DFT-LDA gives the (010) surface of orthorhombic ZnSb (Pbca) (3.9 Å film) a CBM depth below vacuum of 3.67 eV.

DFT (PBE) gives Cd3ZnSe2Te2(11-20) (P3m1) (11.1 Å slab) a CBM depth below vacuum of 4.13 eV.

DFT-LDA predicts that an ultrathin sheet of CoIrCl6 (cobalt iridium chloride) (C2) (thickness of 2 layers) has a CBM depth below vacuum of 5.59 eV.

DFT (PBEsol) gives the (11-20) surface of GeSiCSn (P3m1) (3.7 Å film) a CBM depth below vacuum of 4.09 eV.

r2SCAN meta-GGA gives the (11-20) surface plane of InGaMgO4 (indium gallium magnesium oxide) (R3m) (8.4 Å slab) a CBM depth below vacuum of 3.89 eV.

PBE+D4 predicts that WZ InP(11-20) (6.2 Å slab) has a CBM depth below vacuum of 4.17 eV. When InP (cubic, F-43m) is measured, the electron affinity is 4.4 eV.

LAK gives the (111) surface of antifluorite Na2S (Fm-3m) (15.1 Å film) a CBM depth below vacuum of 1.27 eV.

AM05 predicts that the (100) surface of HfZrO4 (Cmmm) (10.2 Å film) has a CBM depth below vacuum of 4.27 eV.

DFT (PBE) gives the (0001) surface of hexagonal Li3Sb (P63/mmc) (16.7 Å film) a CBM depth below vacuum of 2.36 eV. When Li3Sb (hexagonal, P63/mmc) is measured, the electron affinity is 2.9 eV (n-type photocathode).

DFT-LDA predicts that ordered CdS0.5Se0.5(11-20) (R3m) (8.6 Å slab) has a CBM depth below vacuum of 4.74 eV.

HSE06 hybrid DFT predicts that a (100) surface slab of Al3P2As (film thickness ~8 Å, {110}-oriented with respect to the parent cubic axes) has a CBM depth below vacuum of 4.12 eV.

rSCAN gives rock-salt ZnO(001) (Fm-3m) (10.7 Å slab) a CBM depth below vacuum of 3.97 eV. As measured, ZnO (P63mc) has an electron affinity of 4.4 eV.

DFT (PBE) gives the (110) surface plane of CdPdO2 (cadmium palladium oxide) (Pmna) (3.5 Å slab) a CBM depth below vacuum of 4.83 eV.

revPBE+D3(BJ) predicts that the (11-20) surface plane of Li2SnN2 (lithium tin nitride) (P-3m1) (4.9 Å slab) has a CBM depth below vacuum of 3.64 eV.

DFT-LDA predicts that the (11-20) surface plane of KYF4 (potassium yttrium fluoride) (R-3m) (6.0 Å slab) has a CBM depth below vacuum of 2.28 eV.

DFT-LDA predicts that an ultrathin sheet of PbSn3O4 (lead tin oxide) (P4mm) (layer number N = 1) (remark: doubtful) has a CBM depth below vacuum of 1.97 eV.

DFT (PBE) gives a neutral S vacancy defect (site 2 of 3) in a sheet of WSSe (27-atom supercell) (remark: doubtful) a CBM depth below vacuum of 4.34 eV.

WC predicts that beta-BeO(001) (8.1 Å slab) has a CBM depth below vacuum of 0.77 eV. In the lab, BeO (P63mc) shows an electron affinity of 1.5 eV.

revPBE+D3(BJ) predicts that HInO2(100) (Pmn2_1) (11.7 Å slab) has a CBM depth below vacuum of 4.56 eV.

PBE+D3 predicts that Ga4P2AsSb(11-20) (R3m) (10.2 Å slab) has a CBM depth below vacuum of 4.07 eV.

LAK predicts that the (110) surface plane of MgO (magnesium oxide) (18.0 Å slab) has a CBM depth below vacuum of 2.42 eV. Measurements on MgO (Fm-3m) find an electron affinity of 1 eV.

DFT (PBEsol) predicts that an ultrathin sheet of FePS3 has a CBM depth below vacuum of 4.60 eV.

DFT (PBE) gives monoclinic Ga2O3(100) (6.0 Å slab) a CBM depth below vacuum of 4.90 eV. As measured, it has an electron affinity of 4 eV (single crystal, (100) face, photoemission spectroscopy).

PBE+D3(BJ) predicts that an ultrathin sheet of ordered W0.5Mo0.5Se2 (Cc) (layer number N = 1) has a CBM depth below vacuum of 3.58 eV.